Simulation summary

Formula  Symmetry  Case  Functional  Average volume per atom [A^3/atom]  measured
La4Ni3PtO10 (lanthanum nickel platinum oxide)  P-1  -  PET-OMat-S (machine-learned potential)  14  -
Hg4CdSe3STe  C2221  -  r2SCAN meta-GGA  30  -
In-La-Au-Zn compound InLaAu2Zn2  C2/m  -  HSE06 hybrid DFT  21  -
Pt-Al compound Pt6Al  R-3  -  DFT (PBEsol)  15  -
La2Ni3  Cmce  -  DFT (PBEsol)  18  volume 19.68 Å³/atom (diffraction)
Zn4S3Te  R3m  -  Stillinger-Weber (force field)  22  -
FeSi-type RuSi  P213  uniaxially strained by +0.8% along [110]  r2SCAN meta-GGA  13  -
La2SiO5  C2/c  (001) in-plane biaxial strain of -3%  r2SCAN+SOC  16  -
AuSi (gold silicide)  P63/mmc  -  DFT (PBEsol)  18  -
Nb-In-Sn compound Nb6InSn  Pm-3  -  SevenNet-l3i5 (machine-learned potential)  19  -
SrP6 (strontium phosphide)  Fddd  -  r2SCAN meta-GGA  21  -
Ta-W-Mo compound TaW2Mo3  I4/mmm  -  r2SCAN meta-GGA  16  -
CuAlTe2 (copper aluminum telluride)  I-42d  (001) in-plane biaxial strain of -1.5%  PET-OMAD-S (machine-learned potential)  27  -
PbSnS2 (lead tin sulfide)  Amm2  (001) in-plane biaxial strain of -0.5%  DFT-LDA  23  -
OsFeP2 (osmium iron phosphide)  P21/m  -  DFT (PBEsol)  12  -
Ti-Ru-Ga compound Ti6RuGa2  P-62m  -  HSE06 hybrid DFT  16  -
Eu-Bi compound Eu3Bi2  R-3c  -  r2SCAN meta-GGA  43  -
C11H6ClO3P  P-1  -  PET-MAD-S 1.6+D3(BJ) (machine-learned potential)  11  volume 11.48 Å³/atom (143 K, diffraction)
C8H8O2Te2  P-1  -  rVV10  12  -
Pt3ZrSSe7  Cm  -  rev-vdW-DF2  22  -
Co2MgSi  Fm-3m  -  BEEF-vdW  12  -
Nb-Mo-Ru compound Nb6MoRu  Pmmm  -  r2SCAN meta-GGA  17  -
V8Hg  I4/mmm  -  PET-MAD-S 1.6 (machine-learned potential)  14  -
Pb-Bi compound Pb7Bi2  P-31m  -  r2SCAN meta-GGA  31  -